{"formula": "vacancy-ordered double perovskite K2PtBr6", "sg": "Fm-3m", "xc": "DFT (PBEsol)", "calculated band gap [eV]": 0.69}
{"formula": "cubic AlP", "case": "+1.5% shear strain between [110] and [001]", "xc": "GW (G0W0@PBE)", "calculated band gap [eV]": 2.26, "observed": "unstrained AlP (F-43m): band gap = 2.45 eV (300 K, indirect absorption edge)"}